DFT results

With HSE06 hybrid DFT, we obtain for SrGa₂Se₄ (strontium selenogallate) [I422, #97] a computed minimum direct energy gap of 2.98 eV.
With HSE06 hybrid DFT, we obtain for CsLi₂Cl₃ [Pbcn, #60] a computed minimum direct energy gap of 6.89 eV.
Calculations on SrSiH₆ [R-3m, #166] with r2SCAN+rVV10 yield a computed minimum direct energy gap of 3.42 eV.
With HSE06 hybrid DFT, we obtain for Be2Sb2O5 [C2/c] a computed minimum direct energy gap of 3.40 eV.
Calculations on Bi2Te2S [C2/m] with r2SCAN+rVV10 yield a computed minimum direct energy gap of 1.06 eV. Experimentally, Bi2Te2S (R-3m) has a band gap of 0.22 eV (polycrystal, from the Seebeck coefficient against temperature).
With HSE06 hybrid DFT, we obtain for Li₃Cu₃Nb₂S₈ [I2₁3, #199] a computed minimum direct energy gap of 2.99 eV.
Calculations on Cr₂SeSBr₂ [Pmm2, #25] with HSE06 hybrid DFT yield a computed minimum direct energy gap of 1.36 eV.
With HSE06 hybrid DFT, we obtain for Sr₂CaTeO₆ [P2₁/c, #14] a computed minimum direct energy gap of 5.48 eV.